Computed values

## Pb15Zr16RuO48 in P1
r²SCAN results
volume per atom: 14.6 Å³ per atom

## Tl₂Cu₂SnTe₄ in Fmm2, #42
r²SCAN+rVV10 results
volume per atom: 28.2 Å³ per atom

## Mn₇As₁₀O₁₈Cl₈ in P1̄, #2
r²SCAN+U+rVV10 results
volume per atom: 17.1 Å³ per atom

## La₂MgO₄ in Cmce, #64
HSE06 results
volume per atom: 13.7 Å³ per atom

## LaSb3O9 in Cmcm
HSE06 results
volume per atom: 13.2 Å³ per atom
experimental value: LaSb3O9 (P21/m): volume = 13.25 Å³/atom (293 K, diffraction)

## Fe14CoGe in Cmmm
r²SCAN results
volume per atom: 11.8 Å³ per atom

## LiBaYTe₃ in Cmcm, #63
r²SCAN+rVV10 results
volume per atom: 32.0 Å³ per atom

## PtSbTe in P2₁3, #198
GGA-PBEsol results
volume per atom: 23.3 Å³ per atom

## murdochite-type Ni₆MnO₈
r²SCAN results
volume per atom: 9.5 Å³ per atom
experimental value: volume = 9.60 Å³/atom (diffraction)

## Ba₂Sn₃O₈ in C2/m, #12
HSE06 results
volume per atom: 16.1 Å³ per atom

## Mg₂CdS₃ in Fdd2, #43
r²SCANh results
volume per atom: 23.5 Å³ per atom

## Zn₈O₂(AsO₃)(BO₃)₂(OH)₃ in C2, #5
r²SCANh results
volume per atom: 12.5 Å³ per atom

## cesium calcium bromide in Pnma, #62
r²SCAN+rVV10 results
volume per atom: 35.0 Å³ per atom

## Zn16TcSi15O48 in P1
r²SCAN results
volume per atom: 11.1 Å³ per atom

## BiFeSb₁₄Te₂₄ in Cm, #8
r²SCAN+rVV10 results
volume per atom: 32.5 Å³ per atom

## strontium plumbate in P1̄, #2
r²SCAN results
volume per atom: 16.4 Å³ per atom
experimental value: SrPbO3 (Pnma): volume = 14.54 Å³/atom (diffraction)

## NiHf₇O₁₆ in P1, #1, non-spin-polarized
r²SCAN0 results
volume per atom: 11.1 Å³ per atom

## Co₂Al₂Si in P3̄m1, #164
r²SCAN results
volume per atom: 12.6 Å³ per atom

## GdPt₂In in P6₃/mmc, #194
r²SCAN results
volume per atom: 20.5 Å³ per atom

## ZnSnAsP in I2₁2₁2₁, #24
r²SCAN results
volume per atom: 23.9 Å³ per atom

## Sc₄AlN₃ in P6₃/mmc, #194
r²SCAN results
volume per atom: 13.8 Å³ per atom

## Sc₃Rh₄Cu in P4/mmm, #123
r²SCAN results
volume per atom: 15.4 Å³ per atom

## Ag₈In₈OTe₁₅ in C2, #5
r²SCAN results
volume per atom: 32.5 Å³ per atom

## La₂NiSnO₆ in P2₁/c, #14
r²SCAN results
volume per atom: 12.9 Å³ per atom

## CsCl-type NdTl, non-spin-polarized
r²SCAN results
volume per atom: 29.4 Å³ per atom
experimental value: NdTl (Pm-3m): volume = 28.49 Å³/atom (diffraction)

## GaMoO₂ in P2/c, #13
r²SCAN results
volume per atom: 11.6 Å³ per atom

## Sc₂InS in P6₃/mmc, #194
r²SCAN results
volume per atom: 20.9 Å³ per atom

## Ti₃Ge₂ in P4/mbm, #127
r²SCAN results
volume per atom: 16.0 Å³ per atom

## Y₁₅WPt₁₆P₁₆ in Fmm2, #42
r²SCAN results
volume per atom: 18.7 Å³ per atom

## Ag₄In in Pnma, #62
r²SCAN results
volume per atom: 18.1 Å³ per atom

## SrNi₄As₂ in P4₂/mnm, #136
r²SCAN results
volume per atom: 14.7 Å³ per atom

## SrMg₂V₂O₈ in I4₁cd, #110
r²SCAN results
volume per atom: 12.2 Å³ per atom